First-principles data

Ag4SiGeTe6 [Cm, no. 8]; DFT (r2SCAN) (remark: without LO-TO splitting); top zone-centre optical mode 353 cm-1
Cu3Pt2 [R-3m, no. 166], (0001)-plane biaxial strain: +2.4%, cell clamped out of plane; MEAM (force field) (remark: without LO-TO splitting); top zone-centre optical mode 168 cm-1
In2Cd2Zn3S8 [F222, no. 22], under biaxial strain of -3.6% in the (001) plane; DFT (r2SCAN) (remark: without LO-TO splitting); top zone-centre optical mode 345 cm-1
LiNO2 [Imm2, no. 44]; DFT (PBEsol) (remark: without LO-TO splitting); top zone-centre optical mode 1359 cm-1
Ti2CuAl [P4/mmm]; DFT (PBEsol) (remark: without LO-TO splitting); top zone-centre optical mode 368 cm-1
Nb3Mo3Al2 [Pmm2]; MACE-MPA-0 (machine-learned potential) (remark: without LO-TO splitting); top zone-centre optical mode 263 cm-1
SnCdAuCuTe4 [I-4, no. 82]; DFT (PBEsol) (remark: without LO-TO splitting); top zone-centre optical mode 178 cm-1
Sn2GeSi [C2], -1.2% uniaxial strain along [100]; DFT (r2SCAN) (remark: without LO-TO splitting); top zone-centre optical mode 438 cm-1
IrAl2 [C2/m, no. 12]; DFT (PBEsol) (remark: without LO-TO splitting); top zone-centre optical mode 419 cm-1
Hf4GeSn3 [P-43m]; PET-OMat-S (machine-learned potential) (remark: without LO-TO splitting); top zone-centre optical mode 197 cm-1
CdI2-type titanium ditelluride, +1.5% uniaxial deformation along [1-100]; HSE06+D3(BJ) (remark: without LO-TO splitting); top zone-centre optical mode 311 cm-1
In4AlGaN6 [Pm], +2% uniaxial strain along [100], other dimensions held; hybrid DFT (HSE06) (remark: without LO-TO splitting); top zone-centre optical mode 677 cm-1
hexagonal gallium(III) nitride, [11-20]–[1-100] shear strain: +6.75%; DFT (r2SCAN) (remark: without LO-TO splitting); top zone-centre optical mode 696 cm-1; vs experiment: unstrained GaN (P63mc): highest zone-centre phonon 692 cm⁻¹ (300 K, inelastic x-ray scattering)
KBrF2 [P63/mmc, no. 194]; DFT-LDA (remark: without LO-TO splitting); top zone-centre optical mode 532 cm-1
AgK2RbO2 [I4/mmm, no. 139]; DFT (PBEsol) (remark: without LO-TO splitting); top zone-centre optical mode 525 cm-1
AlPtMoW [F-43m, no. 216]; DFT (r2SCAN) (remark: without LO-TO splitting); top zone-centre optical mode 295 cm-1